Calculated properties

CdZnSSe [P3m1] by GW (G0W0 from PBE) => calculated smallest direct gap 1.905 eV [experiment: Cd0.5Zn0.5S0.5Se0.5 (wurtzite, P63mc): band gap = 2.45 eV (film, 300 K, optical transmission)]
hexagonal Cr3C2N [P-62m], +1.6% biaxial strain in the (0001) plane, other dimensions held by PBE (remark: doubtful) => density of states within about 0.2 eV of the Fermi level 0.414 states/eV per atom, energy relative to the unstrained cell 9.429 meV/atom, mean in-plane stress, positive in tension 11.91 GPa
Mg2SiO4 [Fd-3m], +5.4% shear strain between [001] and [110] by r²SCAN+D4 (remark: without LO-TO splitting) => top optical phonon 851 cm⁻¹ [experiment: unstrained Mg2SiO4 (Fd-3m): highest zone-centre phonon = 834 cm⁻¹ (Raman)]
rhombohedral InBPAs [R3m], at 5 GPa by PBE => density 5.624 g/cm³, mean distance to the nearest neighbour 2.139 Å, shortest distance from B to its first shell of neighbours 1.895 Å, longest distance from B to its first shell of neighbours 2.101 Å, change in volume -12.68 %
trigonal VMoN2 [P-3m1] by PBEsol => density of states within about 0.4 eV of the Fermi level 0.451 states/eV per atom
monoclinic PdNiGe2 [P2_1/m], +2% biaxial strain in the (001) plane by PET-OMAD-S (machine-learned potential) => volume 14.7 Å³ per atom
orthorhombic GeS [Pnma] by LDA => calculated smallest direct gap 0.951 eV [experiment: smallest direct gap = 1.6 eV (single crystal, room-temperature absorption)]
orthorhombic Pb2SbVO6 [Amm2] by AM05 (remark: doubtful: it includes the strain energy of another functional's geometry) => energy of formation -1.56 eV per atom
trigonal CdHgZn2S4 [P3m1], +2% biaxial strain in the (10-10) plane by PBEsol => energy relative to the unstrained cell 5.830 meV/atom, mean in-plane stress, positive in tension 2.112 GPa
trigonal GaAl5P3As3 [P3m1], +2% biaxial strain in the (0001) plane by PET-OMat-S (machine-learned potential) => volume 22.9 Å³ per atom
Ge2Si3 [C2/m], +2.4% biaxial strain in the (001) plane, other dimensions held by PBEsol (remark: doubtful) => energy relative to the unstrained cell 14.49 meV/atom
orthorhombic SrSnO3 [Imma] by rigid-ion Morse (force field) => energy relative to the I4/mcm structure -0.12 meV/atom
tetragonal TlScF4 [P4/mmm], +2% uniaxial strain along [001] by PBE => volume 18.9 Å³ per atom
Sc2Ti2O7 [C2/m], -0.75% uniaxial strain along [100] by PBEsol => longest distance from Sc to its first shell of neighbours 2.161 Å, mean transverse strain 0.324 %
La2YLuO6 [Pm] by SevenNet-l3i5 (machine-learned potential) => volume 14.9 Å³ per atom
Heusler MnNi2Ge [Fm-3m], +3% uniaxial strain along [001], other dimensions held by optB88-vdW => density of states within about 0.2 eV of the Fermi level 0.693 states/eV per atom, mean Fermi velocity 3.897 10⁵ m/s, spin polarisation near the Fermi level -25.40 %, largest spin moment on one atom 3.327 μB